Calculated properties

| compound | space group | case | functional | calculated band gap Eg [eV] | experimental value |
|---|---|---|---|---|---|
| Co2Ag5S4Br | I4mm | with the lattice vectors of Na5Co2S4Br | HSE | 0.77 | - |
| WAl3Sc3O12 | R3 | - | GGA-PBEsol | 3.37 | - |
| PtCa2O4 | Cmmm | - | HSE | 3.07 | - |
| paraelectric TaLiO3 | - | under +4.5% shear between [0001] and [1-100] | GW (G₀W₀@PBE) | 4.56 | unstrained TaLiO3 (near-stoichiometric ferroelectric TaLiO3, R3c): optical gap = 4.7 eV (UV-visible-NIR absorption) |
| CuGdO3 | R-3c | - | OFR2 | 0.00 | - |
| LaAu2Li2 | I4/mmm | -1.6% biaxial strain in the (001) plane | HISS+SOC | 0.00 | - |
| C6H3I2NSe3 | P-1 | - | r2SCAN+D3(BJ) | 0.45 | - |
| C2H6Br5SeTa | Cmc21 | - | mBEEF | 2.26 | - |
| KSiO2H | Cmcm | with the lattice vectors of KCO2H | HSE | 3.55 | - |
| Mg2ZrTiO6 | R3 | +1% biaxial strain in the (11-20) plane | GLLB-SC | 6.04 | - |
| MoCsSO6 | P312 | - | r²SCAN | 0.52 | - |
| C6H16O14 | P-1 | -0.5% biaxial strain in the (001) plane | HSE06+D3(BJ) | 6.74 | - |